{"compound": "orthorhombic BaThBr6", "space_group": "Pmma", "system": "Y substitutional on Th, 1-in-4 replacement", "method": "r²SCAN+D3(BJ)", "length of lattice vector a [Å]": 9.497, "b [Å]": 4.464, "length of lattice vector c [Å]": 11.75, "average distance from the dopant site to its 9 nearest neighbors [Å]": 3.081, "change in cell volume per atom [%]": -0.490}
{"compound": "rhombohedral ordered In0.5Al0.5N", "space_group": "R-3m", "system": "C substitutional on N, 1-in-14 replacement", "method": "DFT (PBE)", "length of lattice vector a [Å]": 3.115, "length of lattice vector c [Å]": 15.45, "average distance from the dopant site to its 6 nearest neighbors [Å]": 2.217, "change in cell volume per atom [%]": 0.968}
{"compound": "rhombohedral RuPdSi4", "space_group": "R-3m", "method": "DFT (PBEsol)", "length of lattice vector a [Å]": 4.006, "length of lattice vector c [Å]": 19.76}
{"compound": "tetragonal CuCd2GaSe4", "space_group": "I-42m", "system": "Pb substitutional on Ga, 1-in-4 replacement", "method": "DFT (PBE)", "length of lattice vector a [Å]": 5.962, "length of lattice vector c [Å]": 12.04, "average distance from the dopant site to its 4 nearest neighbors [Å]": 2.814, "change in cell volume per atom [%]": 2.772}
{"compound": "B27 TiSi", "experiment": "a = 6.55, b = 3.64, c = 4.99 Å (published cell of synthetic TiSi, on the paper's own axes), density = 4.34 g/cm³ (orthorhombic, printed as specific gravity)", "method": "DFT (PBEsol)", "length of lattice vector a [Å]": 6.461, "b [Å]": 3.625, "length of lattice vector c [Å]": 4.968, "mass per unit volume [g cm⁻³]": 4.336, "average nearest-neighbor distance [Å]": 2.470, "closest atom–atom distance [Å]": 2.394}
{"compound": "rhombohedral Al2NP", "space_group": "R3m", "system": "Si substitutional on Al (4-fold site), dopant: Si, 12.5%", "method": "DFT (PBEsol)", "length of lattice vector a [Å]": 3.430, "length of lattice vector c [Å]": 17.34, "avg. dopant–NN distance [Å]": 1.827, "change in cell volume per atom [%]": -1.462}
{"compound": "InB5As6", "space_group": "Pm", "method": "DFT (PBEsol)", "length of lattice vector a [Å]": 6.191, "b [Å]": 3.479, "length of lattice vector c [Å]": 8.733, "mass per unit volume [g cm⁻³]": 5.460, "average nearest-neighbor distance [Å]": 2.106, "average distance from In to its 4 nearest neighbors [Å]": 2.461}
{"compound": "monoclinic GeBiSbTe4", "space_group": "P2", "method": "DFT (PBE)", "length of lattice vector a [Å]": 7.421, "b [Å]": 9.201, "length of lattice vector c [Å]": 7.422, "mass per unit volume [g cm⁻³]": 6.346, "average nearest-neighbor distance [Å]": 2.887, "conventional unit cell angle β [deg]": 109.3}
{"compound": "monoclinic Sc4YAlN6", "space_group": "C2", "system": "C substitutional on N (site 1 of 3), dopant: C, 16.7%", "method": "DFT (PBE)", "length of lattice vector a [Å]": 5.575, "b [Å]": 9.725, "length of lattice vector c [Å]": 5.568, "average distance from the dopant site to its 6 nearest neighbors [Å]": 2.300, "change in cell volume per atom [%]": 2.458}
{"compound": "8H-ZnS", "system": "Sb substitutional on S (site 4 of 4), dopant: Sb, 4.17%", "method": "DFT (PBE)", "length of lattice vector a [Å]": 3.863, "length of lattice vector c [Å]": 25.43, "average distance from the dopant site to its 4 nearest neighbors [Å]": 2.576, "change in cell volume per atom [%]": 1.741}
{"compound": "InAl2P3", "space_group": "P3m1", "system": "Pb substituting for In, under -2.4% of biaxial strain in the (0001) plane ({111} on the underlying cubic axes), 1 in 4", "method": "DFT (PBEsol)", "length of lattice vector a [Å]": 3.866, "length of lattice vector c [Å]": 9.987, "average distance from the dopant site to its 4 nearest neighbors [Å]": 2.621, "change in cell volume per atom [%]": 1.339}
{"compound": "gamma-Si3N4", "system": "Ce substitutional on Si (4-fold site), dopant: Ce, 16.7%", "method": "DFT (PBE)", "length of lattice vector a [Å]": 8.194, "average distance from the dopant site to its 4 nearest neighbors [Å]": 2.077, "change in cell volume per atom [%]": 16.48}